At the MACE-MPA-0 (machine-learned potential) level, tetragonal Lu2SbO2 [I4/mmm, no. 139] (remark: without LO-TO splitting) shows a highest phonon wavenumber at q = 0 (without LO–TO splitting) of 517 cm⁻¹.
According to DFT-PBEsol, monoclinic lithium thorium tin selenide Li2ThSnSe4 [P2/m, no. 10] (-1% isotropic strain within the (001) plane) (remark: without LO-TO splitting) has a highest phonon wavenumber at q = 0 (without LO–TO splitting) of 248 cm⁻¹.
According to DFT-r2SCAN, orthorhombic intermetallic NiAg5 [Cmmm, no. 65] (-0.75% isotropic strain within the (001) plane) (remark: without LO-TO splitting) has a highest phonon wavenumber at q = 0 (without LO–TO splitting) of 182 cm⁻¹.
At the DFT-r2SCAN level, cubic distrontium germanide [Fm-3m, no. 225] (remark: without LO-TO splitting) shows a highest phonon wavenumber at q = 0 (without LO–TO splitting) of 125 cm⁻¹.
According to DFT-PBEsol, monoclinic Al2Ga2NAs3 [Cm, no. 8] (remark: without LO-TO splitting) has a highest phonon wavenumber at q = 0 (without LO–TO splitting) of 520 cm⁻¹.
At the DFT-r2SCAN level, monoclinic rubidium sodium magnesium oxide RbNaMgO2 [C2/c, no. 15] (remark: without LO-TO splitting) shows a highest phonon wavenumber at q = 0 (without LO–TO splitting) of 572 cm⁻¹.
At the SOGGA11 level, orthorhombic ordered Ga0.2In0.8P0.4As0.6 [Imm2, no. 44] (+3% isotropic strain within the (001) plane) (remark: without LO-TO splitting) shows a highest phonon wavenumber at q = 0 (without LO–TO splitting) of 299 cm⁻¹.
At the DFT-PBEsol level, tetragonal Ga3BN2P2 [P-4m2, no. 115] (remark: without LO-TO splitting) shows a highest phonon wavenumber at q = 0 (without LO–TO splitting) of 709 cm⁻¹.
According to DFT-r2SCAN, rhombohedral Ga5AlP2As4 [R3, no. 146] (under uniaxial strain of +2.4% in the [1-100] direction) (remark: without LO-TO splitting) has a highest phonon wavenumber at q = 0 (without LO–TO splitting) of 407 cm⁻¹.
Experimentally, CaSi2 (layered Zintl phase, R-3m) at ambient pressure has a highest zone-centre phonon of 415 cm⁻¹ (powder, Raman spectroscopy). According to BLYP, AlB2-type calcium disilicide [P6/mmm, no. 191] (under 5 GPa) (remark: without LO-TO splitting) has a highest phonon wavenumber at q = 0 (without LO–TO splitting) of 405 cm⁻¹.
According to PET-MAD-S 1.6 (machine-learned potential), monoclinic intermetallic NbNiPt [C2/c, no. 15] (+3% isotropic strain within the (001) plane) (remark: without LO-TO splitting) has a highest phonon wavenumber at q = 0 (without LO–TO splitting) of 278 cm⁻¹.
At the PET-OMat-S (machine-learned potential) level, Li2BeSi [F-43m] (remark: without LO-TO splitting) shows a highest phonon wavenumber at q = 0 (without LO–TO splitting) of 467 cm⁻¹.
At the SevenNet-0 (machine-learned potential) level, Sr2CuGe [R3m] (remark: without LO-TO splitting) shows a highest phonon wavenumber at q = 0 (without LO–TO splitting) of 154 cm⁻¹.
According to DFT-r2SCAN, hexagonal cesium yttrium thallium selenide CsY2TlSe4 [P-6m2, no. 187] (under uniaxial strain of +0.5% in the [0001] direction) (remark: without LO-TO splitting) has a highest phonon wavenumber at q = 0 (without LO–TO splitting) of 229 cm⁻¹.
At the DFT-HSE06 level, infinite-layer LaNiO2 (-3% isotropic strain within the (100) plane) (remark: doubtful; without LO-TO splitting) shows a highest phonon wavenumber at q = 0 (without LO–TO splitting) of 650 cm⁻¹.
At the PET-OMAD-S (machine-learned potential) level, monoclinic intermetallic Nb8Ni3Ru [C2/m, no. 12] (-3% isotropic strain within the (001) plane) (remark: without LO-TO splitting) shows a highest phonon wavenumber at q = 0 (without LO–TO splitting) of 267 cm⁻¹.